We ran GFN1-xTB (tight binding) on Ag<sub>2</sub>BeI<sub>4</sub> (space group I-42m, No. 121) and found that its K<sub>0</sub> is 16 GPa.
When Tl<sub>2</sub>SiCl<sub>6</sub> (space group Fm-3m, No. 225) is calculated with DFT-LDA, the K<sub>0</sub> is 27 GPa.
We ran HSE06 hybrid DFT on HgZn<sub>2</sub>AgMg<sub>2</sub> (space group C2/m, No. 12) and found that its K<sub>0</sub> is 68 GPa.
When Pb<sub>2</sub>SrTe<sub>3</sub> (space group P-3m1, No. 164) is calculated with PET-OMAD-S (machine-learned potential), the K<sub>0</sub> is 38 GPa.
We ran MACE-MPA-0 (machine-learned potential) on AlSc<sub>3</sub>Mg<sub>2</sub>O<sub>8</sub> (space group R-3m, No. 166) and found that its K<sub>0</sub> is 156 GPa.
We ran PET-OMat-S (machine-learned potential) on Ni<sub>3</sub>Ti<sub>5</sub> (space group P4/mmm, No. 123) and found that its K<sub>0</sub> is 136 GPa.
When InLi<sub>2</sub>Cl<sub>3</sub> (space group Immm, No. 71) is calculated with DFT (PBEsol), the K<sub>0</sub> is 29 GPa.
When AlGaEu<sub>2</sub> (space group R3m, No. 160) is calculated with HSE06+D3(BJ), the K<sub>0</sub> is 19 GPa.
We ran DFT (PBEsol) on Zn<sub>3</sub>HfCd<sub>2</sub> (space group P4/mmm, No. 123) and found that its K<sub>0</sub> is 88 GPa.
We ran MACE-MPA-0 (machine-learned potential) on Zn<sub>2</sub>AuLa (space group R3m, No. 160) and found that its K<sub>0</sub> is 57 GPa.
We ran GFN1-xTB (tight binding) on In<sub>5</sub>P<sub>2</sub>As<sub>3</sub> (space group I-4m2, No. 119) and found that its K<sub>0</sub> is 59 GPa.
When Co<sub>2</sub>Ge<sub>2</sub>Si (space group P-3m1, No. 164) is calculated with MACE-MPA-0 (machine-learned potential), the K<sub>0</sub> is 180 GPa.
We ran SevenNet-0 (machine-learned potential) on Al<sub>2</sub>MgSeS<sub>2</sub>Te (space group P1, No. 1) and found that its K<sub>0</sub> is 35 GPa.
We ran DFT (PBEsol) on RuSbAs (space group P2<sub>1</sub>/c, No. 14) and found that its K<sub>0</sub> is 132 GPa.
We ran MACE-MPA-0 (machine-learned potential) on MoBiSr<sub>4</sub>H<sub>4</sub> (space group Cmmm, No. 65) and found that its K<sub>0</sub> is 26 GPa.
We ran DFT (PBEsol) on SrGa2P2 (space group R-3m) and found that its K<sub>0</sub> is 65 GPa.
When B11 TiAu (space group P4/nmm) is calculated with PET-OMAD-S (machine-learned potential), the K<sub>0</sub> is 150 GPa.
When ZnGe<sub>2</sub>O<sub>5</sub> (space group C2/c, No. 15) is calculated with SevenNet-0 (machine-learned potential), the K<sub>0</sub> is 145 GPa.
We ran DFT (PBEsol) on Al<sub>5</sub>Zn<sub>3</sub> (space group R-3m, No. 166) and found that its K<sub>0</sub> is 84 GPa.
We ran HSE06 hybrid DFT on GaZn<sub>2</sub>EuSi (space group I4mm, No. 107) and found that its K<sub>0</sub> is 64 GPa.
When YMgLa2 (space group Fm-3m) is calculated with HSE06 hybrid DFT, the K<sub>0</sub> is 34 GPa.
We ran MACE-MPA-0 (machine-learned potential) on LiYLa<sub>4</sub>S<sub>8</sub> (space group I-4, No. 82) and found that its K<sub>0</sub> is 65 GPa.
We ran DFT (PBEsol) on Cs2NaLiZn2Se4 (space group C222) and found that its K<sub>0</sub> is 26 GPa.
When CaAlIn5 (space group P4/mmm) is calculated with DFT (PBEsol), the K<sub>0</sub> is 45 GPa.
We ran SevenNet-l3i5 (machine-learned potential) on SnLa<sub>2</sub>N (space group R-3m, No. 166) and found that its K<sub>0</sub> is 79 GPa.
We ran r2SCAN meta-GGA on chalcopyrite magnesium silicon nitride and found that its K<sub>0</sub> is 191 GPa. When MgSiN2 (Pna21) is measured, the bulk modulus is 184 GPa (powder).
We ran DFT (PBEsol) on Ba<sub>3</sub>SrS<sub>4</sub> (space group R-3m, No. 166) and found that its K<sub>0</sub> is 48 GPa.
We ran DFT (PBEsol) on ZnNiAuHf (space group F-43m, No. 216) and found that its K<sub>0</sub> is 162 GPa.
When ReCu4In (space group F-43m) is calculated with r2SCAN meta-GGA, the K<sub>0</sub> is 179 GPa.
We ran PET-OMAD-S+D3(BJ) (machine-learned potential) on Cd<sub>4</sub>MgO<sub>5</sub> (space group I-4, No. 82) and found that its K<sub>0</sub> is 112 GPa.
We ran HSE06 hybrid DFT on TaAl<sub>2</sub>C<sub>3</sub> (space group P-3m1, No. 164) and found that its K<sub>0</sub> is 236 GPa.
When Ba3Sc2Cu2O5S2 (space group I4/mmm) is calculated with MACE-MPA-0 (machine-learned potential), the K<sub>0</sub> is 82 GPa.